| crystal | space group | theory | bulk modulus [GPa] | experiment |
|---|---|---|---|---|
| triclinic TiGeF6 | P1 | r2SCAN meta-GGA | 10 | - |
| orthorhombic Sr2BeMnO5 | Imma | r2SCAN meta-GGA | 146 | - |
| Mg3Ag | P63/mmc | r2SCAN meta-GGA | 53 | - |
| HfNbSi2SbS | P4/nmm | r2SCAN meta-GGA | 141 | - |
| monoclinic Ag2Al6AsP3S4 | Pm | r2SCAN meta-GGA | 76 | - |
| trigonal IrSbI | P-3m1 | r2SCAN+rVV10 | 46 | - |
| tetragonal Cs3Nb8O12 | I4mm | DFT (PBEsol) | 92 | - |
| orthorhombic NiRu2Al3 | Pmma | r2SCAN meta-GGA | 205 | - |
| monoclinic YCu2ScS4 | P21/m | r2SCAN meta-GGA | 81 | - |
| monoclinic VO(AsO4) | Cc | r2SCAN+rVV10 | 61 | - |
| monoclinic GeTeO5 | P21/c | r2SCAN+rVV10 | 158 | - |
| NaHgAs7O18 | R3m | r2SCAN+rVV10 | 104 | - |
| Tb2O3 | C2/m | r2SCAN meta-GGA | 157 | bulk modulus 133 GPa (powder, synchrotron XRD) |
| tetragonal RbBa2VO5 | I4/mcm | r2SCAN meta-GGA | 58 | - |
| monoclinic Sr2Lu4Si9CN16 | Cm | r2SCAN meta-GGA | 177 | - |
| Zn2NiFe3O8 | C2/m | r2SCAN+U | 183 | - |